DFT results

When Rb2Cu3O4 in R-3m is calculated with r2SCAN+rVV10, the density is 4.84 g/cm^3, the formation energy with respect to competing phases is 49 meV/atom and the cohesive energy Ec is 3.82 eV atom⁻¹.

We ran HSE on PaTaO5 in C2/c and found that its calculated direct band gap is 4.42 eV.

When LaCuO3 in Imma is calculated with r²SCAN, the density is 7.24 g/cm^3, the formation energy with respect to competing phases is -27 meV/atom and the cohesive energy Ec is 5.54 eV atom⁻¹.

When TcNiSi in Pnma is calculated with the RPA on formation and cohesion (on PBEsol's orbitals), the formation energy E_f at the RPA level is -0.43 eV atom⁻¹.

We ran a Pourbaix diagram (r2SCAN+rVV10, with tabulated energies of ions and oxides) on La4O4Se3 in C2/m and found that its highest atomic fraction in aqueous or gaseous species (excluding O and H atoms) at pH 7 over the potential range −0.7 to 0.7 V is 100 %, its volume ratio of oxygen-containing solid products to the parent phase at its least stable potential between −0.7 and 0.7 V at pH 7 is 0.0 and its maximum aqueous decomposition free energy ΔG_pbx between −0.7 and 0.7 V at pH 7 is 0.53 eV atom⁻¹.

We ran HSE on ScICl3 in C2/m and found that its calculated energy gap is 1.79 eV.

We ran r2SCAN+U on orthorhombic perovskite TbFeO3 (remark: 4f levels left out) and found that its calculated direct band gap is 2.68 eV.

In experiments on AgF (rock salt (B1), Fm-3m), the formation enthalpy is -204.6 kJ/mol (298.15 K). We ran r²SCAN on AgF in P63/mmc and found that its formation enthalpy is -1.14 eV atom⁻¹.

When Rb2Au3Tl (Pmma) is measured, the volume is 28.76 Å³/atom (293 K, diffraction). When Rb2Au3Tl in Pmma is calculated with GGA-PBE, the mean atomic volume is 31.2 Å³ per atom.

We ran r²SCAN on cubic perovskite KMnF3 in Pm-3m and found that its calculated direct band gap is 3.44 eV.

We ran r²SCAN on Li2YbO2 in P-3m1 and found that its formation enthalpy is -2.39 eV atom⁻¹.

We ran r²SCAN on ThUC2 in I41/amd and found that its G is 67 GPa and its modulus of elasticity is 174 GPa.

We ran r2SCAN+rVV10 on Pb5Bi2O8 in P4mm and found that its density is 9.09 g/cm^3, its formation energy with respect to competing phases is 128 meV/atom and its cohesive energy Ec is 4.06 eV atom⁻¹.

When RhOCl in Pmmn is calculated with HSE, the calculated direct band gap is 1.83 eV.

When Sr2CaCr2O5 in Immm is calculated with r²SCAN, the total magnetic moment per atom is 0.00 Bohr magnetons per atom.

We ran GGA-PBE on Cr2MnSi6 in Immm and found that its total magnetic moment per atom is 0.00 Bohr magnetons per atom.